crystal, space group, case, functional, remark, result, lab value
LaZn2InAs, #129, -, PBEsol, -, density of states within about 0.2 eV of the Fermi level 0.355 states/eV per atom, -
HfTaTiO6, #44, -, MACE-MPA-0 (machine-learned potential), without LO-TO splitting, highest zone-center phonon 648 cm-1, -
CdMnS2, Cm, -, r²SCAN0, -, largest spin moment on one atom 4.466 μB, -
TiRu3CN3, P3m1, -, PET-OMat-S (machine-learned potential), -, volume 10.5 Å³/atom, -
PbGe5C6, P3m1, -, r²SCAN+D3(BJ), -, hole mass (harmonic mean over directions) 0.460 m_e, -
cadmium diiodide (CdI2), -, ultrathin sheet, HSE06, -, electron affinity 3.42 eV, -
TaW3Si8, C2/m, +1% uniaxial strain along [100], PET-MAD-S 1.6 (machine-learned potential), -, volume 13.7 Å³/atom, -
Sn2Si3CGe4, #44, "(001) biaxial strain, ε = +1%", GFN1-xTB (tight binding), -, "energy relative to the unstrained cell 1.386 meV/atom; mean in-plane stress, positive in tension 1.030 GPa", -
cubic caesium iodide, -, "(110) biaxial strain, ε = -1.2%", PBE, without LO-TO splitting, highest zone-center phonon 53 cm-1, unstrained CsI (Pm-3m): highest zone-centre phonon 63.7 cm⁻¹ (give or take 1.7)
Mn4Nb2O9, #165, -, r2SCAN, -, magnetic moment 0.00 μB/atom, -
SnAs2Se4, #119, -, PBEsol, -, density of states within about 0.2 eV of the Fermi level 0.252 states/eV per atom, -
LaAgNi, #187, -, LDA, -, density of states within about 0.2 eV of the Fermi level 0.694 states/eV per atom; mean Fermi velocity 3.548 10⁵ m/s, -